[PBEsol] Cs2AgAs [Cmcm], +1.5% biaxial strain in the (001) plane: energy relative to the unstrained structure = 1.601 meV atom⁻¹, avg. in-plane stress (+ = tension) = 0.474 GPa
[SCAN+rVV10] Sb2SnSe5 [P1], (001)-plane biaxial strain: -1.6%: energy relative to the unstrained structure = 1.150 meV atom⁻¹, avg. in-plane stress (+ = tension) = -0.339 GPa
[HSE12s] MoPt2Ni [P4/mmm]: near-Fermi-level density of states (DOS, window half-width ≈ 0.2 eV) = 0.455 states/eV per atom, degree of spin polarisation around EF = 32.78 %, maximum spin magnetic moment on a single atom = 2.162 Bohr magnetons
[SevenNet-0+D3(BJ) (machine-learned potential)] In3GaTeSe2S [Cm]: compression modulus = 29 GPa
[DD-r2SCANH] Ba2SrCaS4 [P2/m]: calculated direct band gap = 3.906 eV
[r2SCAN+D3(BJ)] CdZn3GeO6 [R3m]: formation enthalpy = -1.40 eV per atom
[HSE06] LuTeF [R-3m]: volume = 23.4 A^3/atom
[PBEsol] MgCd2S3 [P3m1], under biaxial strain of +3.6% in the (0001) plane, other dimensions fixed (remark: doubtful): energy relative to the unstrained structure = 23.93 meV atom⁻¹
[PET-MAD-S 1.6 (machine-learned potential)] CaTiF6 (calcium fluorotitanate) [Fm-3m]: volume = 17.5 A^3/atom; vs experiment: CaTiF6 (R-3m): volume = 16.99 Å³/atom (diffraction)
[HSE06] Cd3ZnS3Te [R3m]: calculated Eg = 1.72 eV
[AM05] TaMo2N [Cmmm]: near-Fermi-level density of states (DOS, window half-width ≈ 0.2 eV) = 0.602 states/eV per atom, avg. Fermi velocity vF = 4.271 10⁵ m/s
[PBEsol+DMFT] TaW2Mo [Imm2]: largest persistent d-electron local moment in the paramagnet = 0.082 Bohr magnetons, largest equal-time local magnetic moment of any d shell = 1.720 Bohr magnetons, mass enhancement m*/m = 1.023
[PBEsol] Mg7S5SeTe [R3m]: formation enthalpy = -1.33 eV per atom
[BEEF-vdW] BiSbSe2Te [P21/m]: compression modulus = 13 GPa; vs experiment: BiSbSe2Te (alloy, R-3m): bulk modulus = 46.5 GPa (high-pressure X-ray diffraction)
[HSE06] Cd5S2Se3 [R3m], (0001)-plane biaxial strain: +0.5%: calculated Eg = 1.54 eV
[PBEsol] MgHg3Te4 [P3m1] (remark: without LO-TO splitting): top zone-centre optical mode = 248 cm^-1
[optPBE-vdW] MgCuInTe3 [Cm]: conduction-band effective mass = 0.08 m₀
[SCAN] Sr2TiRuO6 [Fm-3m] (remark: doubtful: it includes the strain energy of another functional's geometry): formation enthalpy = -2.85 eV per atom
[r2SCAN] Ag4SnSb [P4mm]: near-Fermi-level density of states (DOS, window half-width ≈ 0.2 eV) = 0.300 states/eV per atom, Hill shear modulus = 15.99 GPa, E_Hill = 44.88 GPa, C11 = 98.92 GPa, C12 = 58.64 GPa, C13 = 65.34 GPa
[HSE06] RuPdInGa [Pmmm]: near-Fermi-level density of states (DOS, window half-width ≈ 0.2 eV) = 0.288 states/eV per atom, avg. Fermi velocity vF = 6.418 10⁵ m/s
[HSE06] MgGe2I6 [C2/m]: calculated Eg = 2.92 eV
[PBEsol] Zr2Pt2AlSb [I-42d] (remark: doubtful): static k value = 21.7
[r2SCAN-L] PtPdZn [I4mm]: volume = 14.7 A^3/atom
[PET-MAD-S 1.6 (machine-learned potential)] KLaO2 [R-3m]: average lattice thermal conductivity at 300 K = 4.801 W/mK, lattice thermal conductivity perpendicular to the c axis at 300 K = 6.020 W/mK, lattice contribution to the c-axis thermal conductivity at 300 K = 2.362 W/mK, κl,avg (300 K, no isotope scattering) = 4.816 W/mK
[mBEEF] LaRuZnB2 [I-4m2]: near-Fermi-level density of states (DOS, window half-width ≈ 0.2 eV) = 0.591 states/eV per atom
[r2SCAN] Ba2Sr3CaO6 [C2/m]: formation enthalpy = -2.89 eV per atom
[TASK] CaZrH6 [Fm-3m]: conduction-band effective mass = 1.67 m₀
[PET-OMAD-S (machine-learned potential)] AgBiF4 [P4/mmm]: softest optical mode frequency at q = 0 (negative if unstable) = 65.08 cm^-1
[r2SCAN] Sc4Ga3N7 [R3m]: density = 5.492 g cm⁻³, mean nearest-neighbour distance = 2.180 Å, unit cell dimension a = 3.115 Å, unit cell dimension c = 52.59 Å, mean distance between the gallium site and the 6 closest atoms = 2.156 Å
[PET-OMat-S (machine-learned potential)] Sc6Co3InGa2 [Cmmm]: polycrystalline shear wave velocity = 3.110 km s⁻¹, Debye temperature (elastic) = 394.7 K
[r2SCAN] MgO (magnesium monoxide): unit cell dimension a = 4.195 Å, density = 3.627 g cm⁻³, mean nearest-neighbour distance = 2.097 Å, avg. distance from O to its 6 NNs = 2.097 Å; vs experiment: a = 4.212 Å (powder, 298 K, fine-grained sample, X-ray camera), density = 3.56 g/cm³ (periclase, synthetic)
[r2SCAN] Mg2Sn2Se3Te [Cm], (100)-plane biaxial strain: -2% (remark: without LO-TO splitting): top zone-centre optical mode = 244 cm^-1